Simulation summary

Compound; Symmetry; measured; Method; Remark; Enthalpy of formation [eV/atom]
chalcopyrite GaAgSe₂; #122; formation enthalpy = -239.4 kJ/mol (298 K, EMF); DFT-LDA; -; -0.4
ordered Ta₀.₅Nb₀.₅Cr₂; #186; -; DFT (r2SCAN); -; 0.1
Si₄C; #119; -; DFT (PBEsol); -; 0.2
InAgNi₂; #187; -; DFT-LDA; doubtful: it includes the strain energy of another functional's geometry; 0.1
PdSe2; Pa-3; -; DFT (r2SCAN); doubtful: it includes the strain energy of another functional's geometry; -0.3
Si₂CSn; #31; -; DFT (PBE); -; 0.3
Rb2Sn2O3; R-3m; -; DFT (PBE); -; -1.4
AsSbSe₂Te; #160; -; PBE+D3(BJ); -; -0.1
TiZrHfGeO₈; #82; -; WC; doubtful: it includes the strain energy of another functional's geometry; -3.0
ordered Ta₀.₇₅Nb₀.₂₅C; #221; -; DFT (r2SCAN); -; -0.7
CrV₃Te₆; #148; -; revPBE; doubtful: it includes the strain energy of another functional's geometry; -0.3
ordered Cd₀.₅Hg₀.₅S₀.₁₂₅Se₀.₁₂₅Te₀.₇₅; #25; -; DFT (r2SCAN); -; -0.4
BiSbSeTe₂; #6; -; PBE+D3(BJ); -; -0.2
Ca4HfZr3Te12; P-1; -; DFT (r2SCAN); doubtful: it includes the strain energy of another functional's geometry; -1.3
TaZrTeS3; Pm; -; PET-OMat-S (machine-learned potential); doubtful: it includes the strain energy of another functional's geometry; -1.1
CdMg₅O₆; #12; -; DFT (r2SCAN); doubtful: it includes the strain energy of another functional's geometry; -2.7
Ge5C7; Cm; -; DFT-LDA; doubtful: it includes the strain energy of another functional's geometry; 0.8
Al3InPAs3; Pm; -; MACE-MPA-0 (machine-learned potential); -; -0.4
Ag3Au3In2; Pmm2; -; optB88-vdW; -; 0.0
ordered Al₀.₂₅In₀.₇₅Sb₀.₇₅As₀.₂₅; #160; -; DFT (PBEsol); -; -0.1
TaNb3P3N; Pm; -; revTPSS; doubtful: it includes the strain energy of another functional's geometry; -0.9
BiMn; #194; formation enthalpy = -19.7 kJ/mol; rev-vdW-DF2; doubtful: it includes the strain energy of another functional's geometry; 0.3
ZnK₄As₂; #166; -; DFT (PBEsol); -; -0.5
ordered Hf₀.₅Ti₀.₅SiO₄; #119; -; MACE-MPA-0 (machine-learned potential); -; -3.1
GaIn₅AsSb₅; #8; -; LAK; doubtful: it includes the strain energy of another functional's geometry; -0.3
CaPd2As2; I4/mmm; -; vdW-DF; doubtful: it includes the strain energy of another functional's geometry; -0.6
ordered Ta₁.₅Nb₀.₅GeSe; #5; -; WC; -; -0.4
SrCsCl₃; #8; -; PBEsol+SOC; doubtful: it includes the strain energy of another functional's geometry; -2.3
ordered Ge₀.₈Sn₀.₂; #44; -; DFT (PBE); -; 0.0
YCo3Ni2; Cmmm; -; DFT (PBEsol); -; -0.1
PtIrGe₂; #26; -; DFT-LDA; doubtful: it includes the strain energy of another functional's geometry; -0.5
LiZnPTe4; I-4; -; DFT (PBEsol); -; -0.2